Q: What does DFT-LDA give for ordered Ta1.5Nb0.5O5 (Pm) (-0.8% equibiaxial strain in (001))?
A: The cell length a is 3.820 Å, the b is 3.776 Å, the lattice parameter c is 12.98 Å, the mass per unit volume is 7.058 g/cm³, the nearest-neighbor distance averaged over all atoms is 1.901 Å and the distance from niobium to the closest atom in its first coordination shell is 1.823 Å.

Q: What does optB88-vdW give for AsGa2BN4 (Pm) (on the lattice of InGa2BN4)?
A: The calculated direct gap Eg,dir is 1.290 eV.

Task: estimate the SevenNet-l3i5 (machine-learned potential) result for VZrC2 (R-3m).
Answer: V/N 11.0 Å³/atom

Q: What does MS2 give for Ba3Al2Sn2 (Immm)?
A: The electronic density of states near the Fermi level (within about 0.2 eV) is 0.351 states/eV per atom.

Q: What does MEAM (force field) give for Co5Cu3 (Fmm2) (-1% equibiaxial strain in (010))?
A: The V/N is 11.4 Å³/atom.

Q: What does PBE+D3(BJ) give for MoPBr (P-6m2)?
A: The V/N is 17.8 Å³/atom.

Task: estimate the r2SCAN meta-GGA result for cubic CaRuO3 (Pm-3m) (with the lattice vectors of SrRuO3).
Answer: total magnetic moment per atom 0.42 μB/atom

Q: What does MACE-MPA-0 (machine-learned potential) give for PbZrO3 (Amm2)?
A: The V/N is 15.3 Å³/atom.
In experiments on PbZrO3 (Amm2), the volume is 14.36 Å³/atom (diffraction).

Task: estimate the PET-OMat-S (machine-learned potential) result for SnSi4CGe4 (R3m) (at 6 GPa).
Answer: V/N 19.3 Å³/atom

Q: What does r2SCAN meta-GGA give for ordered Hf0.5Ti0.5Se2 (P-4m2)?
A: The V/N is 22.6 Å³/atom.

Task: estimate the DFT (PBE) result for zinc-blende BP.
Answer: V/N 11.7 Å³/atom
As measured, BP (F-43m) has a volume of 11.68 Å³/atom (diffraction).

Q: What does DFT (PBEsol) give for Cd3HgSTe3 (Pmm2)?
A: The heat of formation is -0.34 eV atom⁻¹.

Task: estimate the r2SCAN+SOC result for K3VO4 (I-42m).
Answer: V/N 20.1 Å³/atom
Experimentally, it has a volume of 17.82 Å³/atom (diffraction).

Task: estimate the DFT (PBE) result for Fe2GeSi (P-6m2) (+1% biaxial strain in the (0001) plane).
Answer: electronic density of states near the Fermi level (within about 0.4 eV) 0.810 states/eV per atom, spin polarization P close to the Fermi level -58.81 % and maximum local spin moment 1.193 μ_B

Q: What does DFT-LDA give for hcp Pd?
A: The electronic density of states near the Fermi level (within about 0.2 eV) is 2.249 states/eV per atom and the average Fermi velocity is 2.624 10⁵ m/s.

Q: What does r2SCAN meta-GGA give for L12 TaIr3 (+2.25% (001) biaxial strain, out-of-plane dimension fixed) (remark: without LO-TO splitting)?
A: The highest Γ-point phonon frequency is 161 cm-1.